Calculated properties

| Formula | Space group | Case | Functional | Theoretical direct gap E_g,dir [eV] | expt. |
|---|---|---|---|---|---|
| TlCaCl3 (thallium calcium chloride) | Pm-3m, #221 | - | HSE06 | 5.274 | - |
| ordered NaCl0.8Br0.2 | R-3m, #166 | under biaxial strain of +1.2% in the (11-20) plane | PBE+D3(BJ) | 4.152 | - |
| PbZnTe2 (lead zinc telluride) | P63mc, #186 | - | HSE06@PBE | 1.425 | - |
| GeS | Fm-3m, #225 | at the lattice parameters of GeSe | LDA | 0.155 | unstrained GeS (Pnma): smallest direct gap 1.59 eV (single crystal, 295 K, photoreflectance) |